1. potassium copper zirconium selenide KCuZrSe3 [Cmcm]: hybrid DFT (HSE06) calculated direct band gap 1.01 eV, calculated energy gap including spin-orbit interaction 0.96 eV; vs measured: band gap 0.9 eV (powder, diffuse reflectance)
2. copper protactinium oxide Cu3Pa7O19 [P63/m]: hybrid DFT (HSE06) calculated direct band gap 3.19 eV, calculated energy gap including spin-orbit interaction 3.00 eV
3. magnesium manganese nitride Mg2MnN2 [Immm]: hybrid DFT (HSE06) calculated direct band gap 0.49 eV
4. Li2GeSe3 [P21/c]: hybrid DFT (HSE06) calculated direct band gap 2.66 eV, calculated energy gap including spin-orbit interaction 2.45 eV
5. scandium titanium oxide Sc4Ti3O12 [P-1]: hybrid DFT (HSE06) calculated direct band gap 4.61 eV, ρ_calc 4.22 g/cm³, energy above the lowest-energy combination of other phases 31 meV per atom
6. NaLiAc2O2Te2 [Pccm]: hybrid DFT (HSE06) calculated direct band gap 3.19 eV, calculated energy gap including spin-orbit interaction 2.86 eV
7. strontium calcium tungsten oxide SrCa2WO6 [R3]: hybrid DFT (HSE06) calculated direct band gap 5.02 eV, ρ_calc 5.41 g/cm³, energy above the lowest-energy combination of other phases 29 meV per atom
8. CdAu2O4 [I41/a]: hybrid DFT (HSE06) calculated direct band gap 2.97 eV
9. manganotapiolite (manganese tantalate): r²SCAN+U calculated direct band gap 2.32 eV
10. cristobalite-type boron arsenate [I-4]: hybrid DFT (HSE06) calculated direct band gap 7.30 eV, calculated energy gap including spin-orbit interaction 6.86 eV
11. KYZnTe3 [Cmcm]: hybrid DFT (HSE06) calculated direct band gap 2.14 eV
12. Sc2Te3 [Fddd]: hybrid DFT (HSE06) calculated direct band gap 0.60 eV, calculated energy gap including spin-orbit interaction 0.25 eV